Computed values

CH$_{7}$NO [Pbca] | r2SCAN+rVV10 shifted to the HSE06 gap | onset of direct absorption at 1 per μm: 7.06 eV | calculated onset above band gap: 0.15 eV | onset of direct absorption at 10 per μm: 8.51 eV | direct absorption at 589 nm: 0.00 per μm | efficiency of an ideal solar cell 0.5 μm thick by direct absorption: 0.0 %
Sr$_{2}$Pt$_{3}$AuIn$_{4}$ [P$\bar{4}$m2] | r2SCAN | interband ε2 (3 eV): 6.4 | interband ε2 (5 eV): 5.1
Pd$_{2}$PtBi$_{6}$ [P$\bar{3}$1m] | r2SCAN+rVV10 | colour CIELAB (L*): 87 | colour CIELAB (a*): -1 | colour CIELAB (b*): 0.00 | colour CIELAB (C*): 1
Ba$_{2}$SiSe$_{3}$S [P2$_{1}$/m] | r2SCAN+rVV10 | energy of formation: -1.75 eV/atom
YTa$_{3}$O$_{9}$ [Pnma] | r2SCAN | mean Bader charge (Y): 2.32 e | mean Bader charge (Ta): 3.05 e | mean Bader charge (O): -1.27 e
MgS [P4$_{2}$/mnm] | r2SCAN | elastic constant (C11): 56.1 GPa | elastic constant (C12): 50.9 GPa | elastic constant (C13): 47.8 GPa | elastic constant (C33): 99.5 GPa | elastic constant (C44): 17.9 GPa | elastic constant (C66): 24.4 GPa
Rb$_{2}$NaNpCl$_{6}$ [P2$_{1}$/c] | r2SCAN+rVV10 shifted to the HSE06 gap | refractive index at 589 nm (at 12° from a): 1.64 | refractive index at 589 nm (at 47° from c): 1.65 | refractive index at 589 nm (along b): 1.66
HfPtZn2 [Cmcm] | r2SCAN | absorption of a small sphere in water (400 to 700 nm): 17 μm²/μm³ | absorption of a small sphere in water (700 to 1350 nm): 5.2 μm²/μm³
C7H5BrO3 [P-1] | r2SCAN+rVV10 | hole mass (at 3° from [10−1]): 4.7 m_e | hole mass (at 10° from b): 20 m_e
Pt12AgGa3 [P4/mmm] | r2SCAN | absorption of a small sphere in water (400 to 700 nm): 12 μm²/μm³ | absorption of a small sphere in water (700 to 1350 nm): 4.2 μm²/μm³
Cs2AgSc3F12 [R-3m] | r2SCAN | electron density of states mass: 0.72 m_e | effective density of conduction states at 300 K: 1.5e+19 per cm³ | distance to the next conduction band: 0.20 eV | hole mass: 21 m_e | hole density of states mass: 24 m_e | effective density of valence states at 300 K: 2.9e+21 per cm³
PaO$_{2}$F [P3m1] | r2SCAN | mean electron mass: 20.00 m_e
Se [C222$_{1}$] | r2SCAN+rVV10 | volume: 29.2 Å³/atom; vs measured: Se (P21/c): volume 29.81 Å³/atom (299 K, diffraction)
SrPdGa [P$\bar{6}$m2] | r2SCAN | resistivity times mean free path along worst axis: 15.8 ×10⁻¹⁶ Ω m²
SrCa$_{2}$Mg$_{3}$ [P4/mmm] | r2SCAN | states at the Fermi level per eV per atom of its element (Sr 4d): 1.08 | states at the Fermi level per eV per atom of its element (Ca 3d): 0.86
BaAs$_{2}$S$_{4}$ [Cc] | HSE06 | calculated band gap: 2.81 eV